DFT results

## magnesium zinc selenide MgZnSe2 (P3m1)
PET-MAD-S 1.6 (machine-learned potential) results
volume per atom: 24.5 A^3/atom

## VNb2TaO8 (Cmm2), -1.5% biaxial strain in the (001) plane
DFT (r2SCAN) results
strain along the (001) plane normal: 1.450 %

## D022 TiAl3 (I4/mmm)
DFT (LDA) results
formation energy per atom: -0.44 eV atom⁻¹
expt.: formation enthalpy = -147.7 kJ/mol (298 K, direct reaction calorimetry)

## Ir
AM05 results
DOS within ~0.2 eV of E_F: 0.882 states/eV per atom
avg. Fermi velocity v_F: 8.171 10⁵ m/s
polycrystalline shear modulus in the Voigt-Reuss-Hill approximation: 247.7 GPa
VRH-averaged elastic modulus E: 613.9 GPa
C11: 655.9 GPa
C12: 260.8 GPa
expt.: shear modulus = 221 GPa (fcc), Young's modulus = 527 GPa (dynamic), C11 = 600 GPa (fcc, single crystal, 298 K), C12 = 242 GPa (single crystal, 300 K)

## Al2PAs (P3m1)
PBE+D3(BJ) results
volume per atom: 21.5 A^3/atom

## barium tin zirconium oxide BaSnZr2O6 (Amm2)
SevenNet-l3i5 (machine-learned potential) results
volume per atom: 15.3 A^3/atom

## Mg2Pb (Fm-3m), -1.5% biaxial strain in the (001) plane
DFT-PBEsol results
minimum optical phonon frequency ω_min at the Γ point (imaginary modes negative): 179.7 1/cm

## rubidium chromium vanadium oxide Rb3CrV2O8 (P-3m1)
PBE+U results
formation energy per atom: -2.36 eV atom⁻¹

## LiFePO4 (Pnma), +1% biaxial strain in the (001) plane, other dimensions held
DFT-PBEsol results
remark: doubtful: the gap is so narrow that the bands may be crossed or inverted
calculated band gap: 0.14 eV

## strontium zirconium tin oxide Sr2ZrSnO6 (P4/mmm), at 8 GPa
DFT (LDA) results
volume per atom: 12.9 A^3/atom

## magnesium zinc oxide MgZnO2 (R-3m), under biaxial strain of -1.5% in the (0001) plane
HSE06@PBE results
calculated direct gap E_g,dir: 5.266 eV
expt.: MgZnO2 (alloy, P63mc): band gap = 4.5 eV (film)

## zirconium bromide ZrBr4 (P2/c)
r2SCAN+D3(BJ) results
lattice constant a: 6.702 Å
unit-cell edge length b: 7.803 Å
lattice parameter c: 6.565 Å
D_calc: 4.198 g/cm^3
mean nearest-neighbour (NN) spacing: 2.550 Å
conventional unit cell angle β: 108.8 deg
expt.: ZrBr4 (phase not stated): density = 3.98 g/cm³ (cubic)

## SnSi2O6 (C222), under biaxial strain of +3% in the (100) plane
PW91 results
effective mass of electrons: 0.66 m0

## gold bismuth hydride AuBiH4 (Cmmm)
rev-vdW-DF2 results
volume per atom: 13.0 A^3/atom

## thorium titanium oxide ThTi2O6 (C2/m)
DFT-PBEsol results
remark: doubtful
effective mass of electrons: 1.67 m0

## Mn2GaAl (Pmmm), no spin
RPBE results
calculated band gap: 0.00 eV

## yttrium scandium gallium nitride YSc2GaN4 (P4/mmm)
MACE-MPA-0 (machine-learned potential) results
volume per atom: 12.2 A^3/atom

## α-AlF3 (R-3c)
optB88-vdW results
volume per atom: 10.5 A^3/atom
expt.: volume = 10.92 Å³/atom (diffraction)

## barium calcium antimonide BaCaSb4 (Pm), under biaxial strain of -1% in the (100) plane
DFT-PBEsol results
longest Sb–X distance (X = first-shell neighbor): 3.602 Å
strain along the (100) plane normal: 0.984 %

## rubidium ruthenium germanide RbRu2Ge2 (Fddd)
DFT-PBE results
lattice constant a: 6.778 Å
unit-cell edge length b: 10.63 Å
lattice parameter c: 12.37 Å
D_calc: 6.454 g/cm^3
mean nearest-neighbour (NN) spacing: 2.615 Å
shortest center-to-vertex distance in the Ru coordination polyhedron: 2.416 Å

## Sn3Ge8C (Pm)
PET-OMat-S (machine-learned potential) results
volume per atom: 24.5 A^3/atom

## europium nickel arsenide EuNiAs (P63/mmc)
PBE+U results
volume per atom: 21.2 A^3/atom

## lead cadmium sulfide PbCdS2 (P3m1)
GLLB-SC results
remark: doubtful
effective mass of electrons: 0.48 m0

## Ga2AlBAs4 (Pm), +0.75% uniaxial strain along [100]
GFN1-xTB (tight binding) results
volume per atom: 20.4 A^3/atom

## GeSiO4 (P21/c), uniaxial [001] strain of +2%, laterally clamped
DFT-PBE results
effective mass of electrons: 0.32 m0

## lutetium niobium oxide LuNbO4 (P-4m2), at 10 GPa
HSE06@PBE results
calculated direct gap E_g,dir: 4.482 eV

## W3MoO8, sheet
DFT-PBEsol results
electron affinity χ: 5.18 eV

## BaSrZrGeO6 (F-43m), using the BaSrZrSnO6 cell parameters
DFT (r2SCAN) results
effective mass of electrons: 0.42 m0

## Mg4I5Br3, nanosheet, +1.5% equibiaxial in-plane strain
DFT-PBEsol results
electron affinity χ: 2.83 eV

## Ta2Nb2CN3 (Cm), +3% uniaxial strain along [100]
DFT (r2SCAN) results
volume per atom: 11.0 A^3/atom

## WMoS2Se2 (P3m1)
PBE+D3(BJ) results
calculated band gap: 0.73 eV
expt.: WMoS2Se2 (alloy, P63/mmc): optical gap = 1.74 eV (nanostructure, UV-Vis absorbance)

## Pd4GeSi3 (Pm), under biaxial strain of -3% in the (010) plane
SevenNet-l3i5 (machine-learned potential) results
volume per atom: 15.3 A^3/atom